Computed values

- Cu7Si (Fm-3m): GFN1-xTB (tight binding) (remark: without LO-TO splitting) maximum zone-center phonon frequency (no LO-TO splitting) 165 1/cm
- CuBS2 (P21): PBEsol E_form -0.33 eV/atom
- lithium peroxide (P42/mnm): r²SCAN+D3(BJ)-ATM frequency of the lowest Γ-point optical mode (negative values denote imaginary frequencies) 114.9 1/cm, average electronic part of the relative permittivity 2.463, orientationally averaged refractive index in the long-wavelength limit 1.569, linear birefringence (e-ray index minus o-ray index) -0.142
- CdHg3ZnSTe4 (Cm): PBEsol highest Γ-point phonon frequency of the simulation cell 282.0 1/cm, alloy formation enthalpy from the Cm parent compounds Cd4ZnSTe4 and Hg4ZnSTe4 -8.968 meV atom⁻¹
- Na4SrP2 (R-3m): optB88-vdW atomic volume 23.7 Å³/atom
- alpha-germanium monotelluride (R3m), biaxially strained by -1.6% in the (10-10) plane: PBEsol theoretical bandgap energy 0.21 eV; vs measured: unstrained GeTe (distorted rock salt, R3m): band gap 0.6 eV
- PbCdTe2 (Pmc21): LDA effective mass of electrons 0.40 m_e
- B5PAsSb3 (R3m), biaxially strained by +1.5% in the (10-10) plane: r²SCAN theoretical bandgap energy 0.48 eV
- ZrTiP2O (C2/m): r²SCAN (remark: without LO-TO splitting) maximum zone-center phonon frequency (no LO-TO splitting) 602 1/cm
- InScGaAl2N5 (Cm): GW (G₀W₀@r²SCAN) theoretical direct gap E_g,dir 3.363 eV
- ordered Ga0.2Al0.8N (Imm2), uniaxial strain ε = +1% along [100]: r²SCANh theoretical bandgap energy 4.49 eV
- LaFeSi2 (C2/m): r²SCAN+rVV10 atomic volume 17.9 Å³/atom
- RbAg2H2F (I4/mmm), on the lattice of RbK2H2F: r²SCAN (remark: without LO-TO splitting) maximum zone-center phonon frequency (no LO-TO splitting) 1647 1/cm
- beryllium peroxide (Pa-3): HSE06 effective mass of electrons 1.39 m_e
- cubic inverse perovskite Ca3SiO: SevenNet-l3i5 (machine-learned potential) atomic volume 21.1 Å³/atom; vs measured: Ca3SiO (Pnma): volume 20.98 Å³/atom (diffraction)
- W3MoS3Se5 (P3m1), at a pressure of 3 GPa: r²SCAN+D3(BJ) (remark: without LO-TO splitting) maximum zone-center phonon frequency (no LO-TO splitting) 430 1/cm
- Pt5In (P-62m), biaxially strained by -1.6% in the (0001) plane: HSE06 (remark: without LO-TO splitting) maximum zone-center phonon frequency (no LO-TO splitting) 187 1/cm
- LaPtTe (P-6m2): rev-vdW-DF2 average DOS within approximately ±0.2 eV of the Fermi level 0.753 states/eV per atom, mean Fermi velocity ⟨v_F⟩ 3.684 10⁵ m/s, arithmetic mean of the Voigt and Reuss shear moduli 34.52 GPa, Young's modulus (Voigt–Reuss–Hill average) 91.60 GPa, elastic constant C11 154.3 GPa, elastic constant C12 99.09 GPa
- Mg2Cd2ZnTe5 (R3m): PBEsol (remark: doubtful) average electronic part of the relative permittivity 7.506, orientationally averaged refractive index in the long-wavelength limit 2.740
- SrLuAgSe3 (Cmcm): HSE06 theoretical direct gap E_g,dir 2.450 eV
- MgHgTeSe (Pmm2): MS0 atomic volume 30.8 Å³/atom
- Ga4PAs2N (Amm2): r²SCAN average DOS within approximately ±0.2 eV of the Fermi level 0.070 states/eV per atom
- VSnO2 (R-3m): SevenNet-l3i5 (machine-learned potential) arithmetic mean of the Voigt and Reuss shear moduli 18.82 GPa, Young's modulus (Voigt–Reuss–Hill average) 52.48 GPa, elastic constant C11 114.8 GPa, elastic constant C12 101.0 GPa, elastic constant C13 10.69 GPa, elastic constant C33 276.2 GPa
- CaMnF6 (R-3), -3% uniaxial strain along [0001]: PBEsol atomic volume 14.9 Å³/atom